| Formula | Symmetry | Case | Method | Remark | Result | lab value |
|---|---|---|---|---|---|---|
| Ta2WS6 | Cm | +2.25% biaxial strain in the (001) plane | DFT (PBE) | - | calculated band gap E_g 0.00 eV | - |
| MoWSe4 | P-6m2 | [1-100]–[11-20] shear strain: +1.2% | PBE+D3(BJ) | - | calculated band gap E_g 0.78 eV | Mo0.5W0.5Se2 (monolayer, P63/mmc): optical gap = 1.57 eV (monolayer, 300 K, photoluminescence) |
| Ga2S2Te | I41md | - | DFT (PBEsol) | - | a 7.057 angstrom; unit-cell edge length c 10.09 angstrom; theoretical density 4.378 g cm⁻³; ⟨d_NN⟩ 2.344 angstrom; shortest S–X distance (X in the first shell) 2.289 angstrom; distance from S to its farthest first-shell neighbor 2.341 angstrom | - |
| yttria | R-3c | -2.4% isotropic strain within the (11-20) plane | DFT (PBE) | - | E_strained − E_unstrained 12.27 meV atom⁻¹; average in-plane stress (σ_xx + σ_yy)/2 (tensile > 0) -5.516 GPa | - |
| CdSnO2 | P4mm | - | optB88-vdW | doubtful: the cell is unstable against strain in DFT | elastic stiffness coefficient c11 51.86 GPa; elastic stiffness coefficient c12 66.21 GPa; elastic stiffness coefficient c13 21.16 GPa; elastic stiffness coefficient c33 29.02 GPa; elastic stiffness coefficient c44 -1.20 GPa | - |
| WNb2TaO8 | Cmm2 | - | DFT (r2SCAN) | - | average volume per atom 11.7 Å3/atom | - |
| CsCl-type HgLu | - | - | PBE+D3(BJ) | - | average volume per atom 23.5 Å3/atom | volume = 23.46 Å³/atom (diffraction) |
| Ga5AlN6 | R3 | - | DFT (PBE) | - | electron effective mass 0.20 m₀ | - |
| tungsten trisulfide | P6/mmm | - | optB88-vdW | doubtful: it includes the strain energy of another functional's geometry | ΔE_f -0.19 eV/atom | - |
| Fe2Cu2O3 | I41/amd | - | PBE+U | - | average volume per atom 13.4 Å3/atom | - |
| molybdenum disulphide | - | 2D slab, in-plane strain: +0.8%, biaxial | GFN1-xTB (tight binding) | - | E_strained − E_unstrained 1.341 meV atom⁻¹; mean in-plane 2D stress (positive = tensile) 0.849 N/m | - |
| PbTaS2 | P63/mmc | - | PW91 | doubtful | DOS within ~0.2 eV of E_F 0.386 states/eV per atom | - |
| InAl2ScO6 | R3 | - | DFT (r2SCAN) | - | average volume per atom 10.0 Å3/atom | - |
| kochkarite (Bi4PbTe7) | - | +1.5% isotropic strain within the (0001) plane | PBE+D3(BJ) | doubtful: the gap is so narrow that the bands may be inverted | harmonic mean of the directional hole effective masses 0.071 m₀ | - |
| cupric oxide | P63/mmc | +3% isotropic strain within the (0001) plane | PBE+D3(BJ) | - | average volume per atom 12.7 Å3/atom | unstrained CuO (C2/c): volume = 10.13 Å³/atom (diffraction) |
| CoGe2NiSi4 | Pm | at the lattice parameters of CoPt2NiSi4 | DFT (PBEsol) | - | DOS within ~0.2 eV of E_F 0.461 states/eV per atom | - |
| NbRbF3 | Pm-3m | under an applied pressure of 12 GPa | DFT (PBEsol) | - | DOS within ~0.2 eV of E_F 1.003 states/eV per atom | - |
| Hf2ZrBa3O9 | P4/mmm | at the lattice parameters of Ba3ZrTi2O9 | DFT (PBEsol) | - | electron effective mass 0.47 m₀ | - |
| TaTiCrN3 | P-3m1 | - | PET-OMat-S (machine-learned potential) | without LO-TO splitting | highest optical phonon frequency at Γ 561 cm-1 | - |
| GaAl4P5 | Imm2 | - | DFT (PBEsol) | doubtful | electron effective mass 0.33 m₀ | - |
| Pd4S5F3 | Imm2 | - | CHGNet 0.3.0 (machine-learned potential) | - | average volume per atom 18.9 Å3/atom | - |
| AuMn | Pm-3m | - | PET-OMat-S (machine-learned potential) | not the ground state | ΔE_f -0.05 eV/atom | - |
| CaCd2As2 | P-3m1 | - | DFT (r2SCAN) | - | average volume per atom 24.3 Å3/atom | volume = 23.99 Å³/atom (diffraction) |
| monoclinic hafnia | - | - | DFT (PBEsol) | - | electron effective mass 1.25 m₀ | - |
| MoSb2 | Pnnm | - | PET-OMat-S (machine-learned potential) | - | average volume per atom 24.5 Å3/atom | - |
| In2PAs | P-4m2 | - | PET-OMat-S (machine-learned potential) | - | lowest optical phonon frequency at Γ (imaginary shown as negative) 59.30 cm-1 | - |
| IrRu2 | Immm | - | SCAN | - | DOS within ~0.2 eV of E_F 0.933 states/eV per atom; mean Fermi velocity ⟨v_F⟩ 5.968 10⁵ m/s | - |
| Ta2CaSrO6 | I-42m | -1.5% isotropic strain within the (110) plane | DFT (PBEsol) | - | DOS within ~0.2 eV of E_F 0.255 states/eV per atom; E_strained − E_unstrained 8.574 meV atom⁻¹; average in-plane stress (σ_xx + σ_yy)/2 (tensile > 0) -7.532 GPa | - |
| Zr3La4O12 | R-3 | +0.5% isotropic strain within the (0001) plane | SCAN | - | electron effective mass 1.79 m₀ | - |
| Sc2YLaO6 | Pm | - | WC | - | electron effective mass 1.07 m₀ | - |
| SrAg4Bi2 | R-3m | - | SCAN | - | DOS within ~0.2 eV of E_F 0.139 states/eV per atom | - |
| VBr3 | - | sheet, +0.5% biaxial strain in its plane | PBE+U | - | net spin moment 0.50 Bohr magnetons per atom | - |